First-principles data

Ge2BiInTe5 (Cm)
functional: GGA-PBEsol
mean atomic volume: 30.1 Å³ per atom

HfSiGe2O8 (P2/m)
functional: GGA-PBEsol
mean atomic volume: 9.8 Å³ per atom

LaAuSe2 (C2/m), -3% biaxial strain parallel to (001)
functional: rMS-RPBEl
mean atomic volume: 31.5 Å³ per atom

Cs2Ca2SbAs (P4mm)
functional: optPBE-vdW
mean atomic volume: 40.6 Å³ per atom

MgHgZn3S5 (R3m)
functional: PET-OMat-S+D3(BJ) (machine-learned potential)
mean atomic volume: 21.2 Å³ per atom

sphalerite-type CdSe, -1.2% biaxial strain parallel to (110)
functional: r²SCAN
mean atomic volume: 28.6 Å³ per atom
expt.: unstrained CdSe (P63mc): volume = 28.05 Å³/atom (diffraction)

CdSnAsBi (I212121)
functional: PET-MAD-S 1.6 (machine-learned potential)
mean atomic volume: 32.8 Å³ per atom

SrCaPdGa (Amm2)
functional: AM05
mean atomic volume: 27.0 Å³ per atom

CsAlTe2 (C2/c)
functional: r²SCAN+D3(BJ)
mean atomic volume: 40.4 Å³ per atom

NaSbSe2 (R-3m), -1.5% biaxial strain parallel to (11-20)
functional: HSE
mean atomic volume: 25.3 Å³ per atom

Sc3As2S (Immm), -1% biaxial strain parallel to (100)
functional: r²SCAN
mean atomic volume: 19.3 Å³ per atom

GaAl4BAs6 (Cm)
functional: rMS-RPBEl
mean atomic volume: 21.7 Å³ per atom

Ti5Mo3 (Cmmm)
functional: HSE
mean atomic volume: 16.1 Å³ per atom

HgNi (Pm-3m)
functional: r²SCAN
mean atomic volume: 15.0 Å³ per atom
expt.: HgNi (P4/mmm): volume = 13.99 Å³/atom (diffraction)

NbRu3B (Pm-3m)
functional: HISS+SOC
mean atomic volume: 12.9 Å³ per atom

PtS (P42/m), +0.75% biaxial strain parallel to (001)
functional: SevenNet-l3i5 (machine-learned potential)
mean atomic volume: 17.7 Å³ per atom
expt.: unstrained PtS (P42/mmc): volume = 18.36 Å³/atom (diffraction)

Rb2Ag2SeTe (P-6m2)
functional: DFT-LDA
mean atomic volume: 29.4 Å³ per atom

BaCa3Zn4Ge4 (C2/m), ε_[001] = -2.4%, uniaxial
functional: HSE
mean atomic volume: 23.3 Å³ per atom

MoPd5 (P-62m)
functional: HSE
mean atomic volume: 14.7 Å³ per atom

Ga2Al4AsSb5 (P3m1)
functional: GGA-PBEsol
mean atomic volume: 27.9 Å³ per atom

CaZnGa (P63/mmc), under an applied pressure of 0.5 GPa
functional: DFT-LDA
mean atomic volume: 19.5 Å³ per atom

Ta4WMoRu2 (Amm2)
functional: r²SCAN
mean atomic volume: 16.2 Å³ per atom

Ga3N2As (P3m1), +2% biaxial strain parallel to (10-10)
functional: r²SCAN+rVV10+SOC
mean atomic volume: 14.9 Å³ per atom

Rb3YI6 (R-3)
functional: HSE
mean atomic volume: 52.4 Å³ per atom